[HSE06@PBE] HfZrSe4 (Pmmn): calculated smallest direct gap = 1.090 eV
[LDA] NbReS4, isolated sheet, ε_biax = +2.4% in plane: calculated smallest direct gap = 1.335 eV
[r²SCAN] hexagonal WSi2 (P6422), in the unit cell of CrSi2: lowest optical phonon at the zone centre (negative if imaginary) = 174.1 cm⁻¹
[LDA] trigonal ZrSiGe2 (P3m1): density of states within about 0.2 eV of the Fermi level = 0.652 states/eV per atom
[PBE+D3(BJ)] BiI3 (P-3), +2.4% biaxial strain in the (0001) plane: volume = 47 Å³ per atom; vs lab value: unstrained BiI3 (P-3): volume = 41.94 Å³/atom (diffraction)
[GGA-PBE] orthorhombic FeCoB (Pbcm): magnetic moment = 1.0 μB per atom
[PET-OMat-S (machine-learned potential)] trigonal MgZn3S4 (P3m1), biaxially strained by -1.5% in the (0001) plane: lowest optical phonon at the zone centre (negative if imaginary) = 52.68 cm⁻¹
[GGA-PBE] rhombohedral BAlP2 (R3m): lowest optical phonon at the zone centre (negative if imaginary) = 137.5 cm⁻¹, mean electronic relative permittivity = 9.630
[LDA] Ni3GaBi (P-6m2): density of states within about 0.2 eV of the Fermi level = 0.638 states/eV per atom
[HSE06@PBE] tetragonal Pb3S2Se (I4/mmm), biaxially strained by +1.6% in the (001) plane: calculated band gap = 0.9 eV
[r²SCAN] rhombohedral Li2AgGe (R-3m), pressurized to 6 GPa: density of states within about 0.4 eV of the Fermi level = 0.156 states/eV per atom
[GGA-PBE] tetragonal BaSnO3 (P4/mmm), in the unit cell of SrSnO3: mean distance to the nearest neighbour = 2.211 Å, mean distance from the Ba site to its 8 nearest neighbours = 2.893 Å
[GGA-PBE] trigonal Ge6Si5C (P3m1): density of states within about 0.4 eV of the Fermi level = 0.100 states/eV per atom
[PET-OMAD-S (machine-learned potential)] trigonal InGaAs2 (P3m1): lowest optical phonon at the zone centre (negative if imaginary) = 44.95 cm⁻¹
[PET-OMat-S+D3(BJ) (machine-learned potential)] orthorhombic AsTaF8 (Cmmm), pressurized to 0.5 GPa: volume = 15 Å³ per atom
[HSE06@PBE] monoclinic InAl5As6 (Cm), in the unit cell of InAl5P6: calculated smallest direct gap = 2.240 eV
[GGA-PBEsol] monoclinic CoNiSi4 (C2/m), biaxially strained by -1.5% in the (001) plane: density of states within about 0.4 eV of the Fermi level = 0.174 states/eV per atom, energy relative to the unstrained cell = 5.201 meV/atom, mean in-plane stress, positive in tension = -4.480 GPa
[GGA-PBE] orthorhombic RuGa (Pnma): volume = 15 Å³ per atom; vs lab value: RuGa (Pm-3m): volume = 13.64 Å³/atom (diffraction)
[EAM (force field)] monoclinic Fe2Co2Pd3Ni (P2/m), biaxially strained by -1.6% in the (001) plane: energy relative to the unstrained cell = 6.645 meV/atom, mean in-plane stress, positive in tension = -5.372 GPa
[WC] cubic Ni (Im-3m): magnetic moment = 0.5 μB per atom; vs lab value: Ni (bcc, Im-3m): saturation moment per atom = 0.52 μB (film, grown on GaAs(100), thickness up to 3.5 nm)
[MACE-MPA-0 (machine-learned potential)] rhombohedral InGaS3 (R32): lowest optical phonon at the zone centre (negative if imaginary) = 57.51 cm⁻¹
[WC] delafossite AgCrO2: largest spin moment on one atom = 2.683 μB
[r²SCAN] cubic In2O (Pn-3m), pressurized to 2 GPa: lattice constant a = 4.983 Å, density = 6.592 g/cm³, mean distance to the nearest neighbour = 2.158 Å, mean distance from the In site to its 2 nearest neighbours = 2.158 Å; vs lab value: In2O (phase not stated) at ambient pressure: density = 6.99 g/cm³
[SCAN] orthorhombic InGaAlAs3 (Imm2): calculated smallest direct gap = 0.835 eV